Task: estimate the HSE06@PBE result for orthorhombic MgSiN₂ (biaxial ε∥ = +1.6%, (001) plane).
Answer: theoretical E_gap 5.08 eV
As measured, unstrained MgSiN2 (wurtzite-type superstructure, orthorhombic, Pna21) has a band gap of 5.6 eV (powder, X-ray absorption and emission spectroscopy).

Task: estimate the revPBE result for rhombohedral YAlO₃ in R3̄.
Answer: theoretical E_gap 4.86 eV

Q: What does PBE give for cubic W₃GaC in Pm3̄m (using the Mn₃GaC cell parameters)?
A: The theoretical E_gap is 0.00 eV.

Q: What does HSE06@PBE give for corundum-type Ga₂O₃ (biaxial ε∥ = -3%, (0001) plane)?
A: The theoretical E_gap is 4.85 eV.
Experiment gives unstrained Ga2O3 (α, corundum, R-3c) a band gap of 5.1 eV.

Q: What does PBEsol+D3(BJ) give for trigonal InGa₃Se₃S in P3m1 (at a pressure of 6 GPa)?
A: The theoretical E_gap is 0.52 eV.

Task: estimate the PBEsol result for Sr2GaMnO5F in Pmmm (+3% shear strain between [100] and [001]) (remark: not the ground state).
Answer: theoretical E_gap 0.00 eV

Q: What does optB88-vdW give for rhombohedral CSi₄ in R3m?
A: The theoretical E_gap is 0.00 eV.
Experimentally, Si0.8C0.2 (alloy, amorphous) has a band gap of 2.0 eV (film, plasma-deposited from SiH4 and C2H4).

Q: What does PBEsol give for cubic CdTe?
A: The theoretical E_gap is 0.65 eV.
Experimentally, CdTe (F-43m) has a band gap of 1.45 eV (bulk).

Task: estimate the vdW-DF result for tetragonal Ti₂PdZn in P4/mmm.
Answer: theoretical E_gap 0.00 eV

Q: What does PBE give for cubic Ba₄Se₃S in Pm3̄m?
A: The theoretical E_gap is 2.06 eV.

Q: What does HSE06@PBE give for CdPbO2 in P4mm?
A: The theoretical E_gap is 2.50 eV.

Q: What does HSE06@PBE give for rhombohedral SrGeO₃ in R32 (at a pressure of 5 GPa)?
A: The theoretical E_gap is 3.03 eV.
As measured, SrGeO3 (cubic perovskite, Pm-3m) at ambient pressure has a band gap of 2.8 eV.

Q: What does HSE03 give for SnSi13 in R3 (on the lattice of GeSi13)?
A: The theoretical E_gap is 0.94 eV.

Q: What does HSE03 give for hexagonal GaBNP in P6̄m2?
A: The theoretical E_gap is 0.59 eV.

Q: What does HSE06@PBE give for trigonal GaAl₅N₆ in P31m (biaxial ε∥ = -1%, (112̄0) plane)?
A: The theoretical E_gap is 5.04 eV.

Q: What does BLYP give for hexagonal WPdGe in P6̄2m?
A: The theoretical E_gap is 0.00 eV.